First-principles data

With GGA-PBEsol, we obtain for IrRhGe4 in P4/mmm a volume of 17.0 Å³ per atom.
With r2SCAN+rVV10+SOC, we obtain for GeCl3F3Si in C2/m (at 3 GPa) a volume of 19.2 Å³ per atom.
With rev-vdW-DF2+U, we obtain for Cu2ZnSnSSe3 in P1 a computed smallest direct gap of 0.284 eV. Measurements on Cu2ZnSn(S0.25Se0.75)4 (alloy, kesterite, I-4) find an optical gap of 1.1 eV (film, solar cell absorber, S/(S+Se) ratio by EDS, external quantum efficiency).
Calculations on La2IrO5 in I4/m (+1.6% biaxial strain in the (100) plane) with r²SCAN yield a density of states within about 0.4 eV of the Fermi level of 0.625 states/eV per atom, an energy relative to the unstrained cell of 5.313 meV/atom and a mean in-plane stress, positive in tension of 3.569 GPa.
With r2SCAN+D3(BJ), we obtain for C12H10CuN12 in P-1 (+0.75% equibiaxial strain in (001)) a magnetic moment of 0.03 μB per atom.
Calculations on SeS in P1 (+1% biaxial strain in the (001) plane) with HSE06+D3 yield a lattice constant a of 4.646 Å, a lattice constant b of 4.701 Å, a lattice constant c of 9.224 Å, a density of 3.119 g/cm³, a mean distance to the nearest neighbour of 2.144 Å and a shortest distance from S to its first shell of neighbours of 2.032 Å. Experimentally, unstrained SeS (phase not stated) has a density of 3.056 g/cm³ (273 K).
Calculations on Ba2Ag4CuGe3 in P-4m2 with GGA-PBEsol yield a formation energy of -0.26 eV per atom.
With r²SCAN, we obtain for HgSe in P63/mmc a volume of 29.4 Å³ per atom. Experiment gives HgSe (F-43m) a volume of 27.98 Å³/atom (diffraction).